DFT results

Within GGA-PBEsol, As3B2K6P (space group P1, no. 1) is found to have an average volume per atom of 30 Å³/atom.
Cs2TeCl4I2 (space group I4/mmm) (at 4.5 GPa) was studied in CHGNet 0.3.0 (machine-learned potential), where its average volume per atom equals 30 Å³/atom.
AgCl6NaSn2 (space group R3, no. 146) was studied in GGA-PBEsol, where its average volume per atom equals 27 Å³/atom.
Within r²SCAN, AlAsGaInP2 (space group Cm, no. 8) is found to have an average volume per atom of 23 Å³/atom.
Within BEEF-vdW, AlAsB3N3 (space group R3m, no. 160) is found to have an average volume per atom of 9 Å³/atom.
CuGa2Pd (space group Fm-3m, no. 225) was studied in vdW-DF2, where its average volume per atom equals 17 Å³/atom.
AuNiSn4 (space group P4/mmm, no. 123) was studied in GGA-PBEsol, where its average volume per atom equals 22 Å³/atom.
Within GGA-PBEsol, Nb3NiMo4 (space group P4/mmm) is found to have an average volume per atom of 15 Å³/atom.
Within PBE0, HgS2Sn (space group R3m, no. 160) is found to have an average volume per atom of 27 Å³/atom.
K4SSe3 (space group P3m1, no. 156) was studied in PET-OMAD-S (machine-learned potential), where its average volume per atom equals 32 Å³/atom.
Within revTPSS, C6NbTiW4 (space group P-6m2, no. 187) is found to have an average volume per atom of 11 Å³/atom.
Experiment gives unstrained O2Si (P3221) a volume of 12.55 Å³/atom (diffraction). O2Si (space group Ibam, no. 72) (under uniaxial strain of -2.4% in the [100] direction) was studied in r²SCAN, where its average volume per atom equals 13 Å³/atom.
As2BiIn4N (space group P3m1, no. 156) was studied in BEEF-vdW, where its average volume per atom equals 29 Å³/atom.
Within HSE, As3B2Ga4Sb3 (space group P3m1, no. 156) ((0001) in-plane biaxial strain of +1.5%) is found to have an average volume per atom of 23 Å³/atom.
GaSe3Y (space group R3m, no. 160) was studied in rev-vdW-DF2, where its average volume per atom equals 26 Å³/atom.
W3TiSe4Te4 (space group Pmm2) was studied in rVV10, where its average volume per atom equals 24 Å³/atom.
FeIr4 (space group R-3m, no. 166) was studied in LDA, where its average volume per atom equals 13 Å³/atom.
Within GGA-PBEsol, CuPdRhZr (space group Pmmm, no. 47) is found to have an average volume per atom of 15 Å³/atom.
Within rVV10, Cu2HgS4Ti (space group I-42m, no. 121) is found to have an average volume per atom of 21 Å³/atom.
CuGeSr (space group I41md, no. 109) was studied in r2SCAN+SOC, where its average volume per atom equals 23 Å³/atom.
Li2KInCl6 (space group R-3) was studied in MACE-MPA-0 (machine-learned potential), where its average volume per atom equals 28 Å³/atom.
Within r2SCAN+rVV10, F (space group C2/m, no. 12) (under 3 GPa pressure) is found to have an average volume per atom of 11 Å³/atom.
AgMgZn (space group Imma, no. 74) was studied in GGA-PBEsol, where its average volume per atom equals 17 Å³/atom.
Al3GaSe6 (space group Cm, no. 8) was studied in r²SCAN, where its average volume per atom equals 28 Å³/atom.